formula; space group; case; theory; computed direct gap E_g,dir [eV]; experiment
BN; P-6m2; -; HSE06; 5.807; BN (hexagonal (h-BN), P63/mmc): smallest direct gap = 6.4 eV (film, 300 K, photocurrent spectroscopy)
wurtzite AlN; -; (11-20)-oriented surface, 4.7 Å thin film; HSE06@PBE; 3.294; bulk AlN (wurtzite, P63mc): band gap = 6.2 eV (300 K, direct)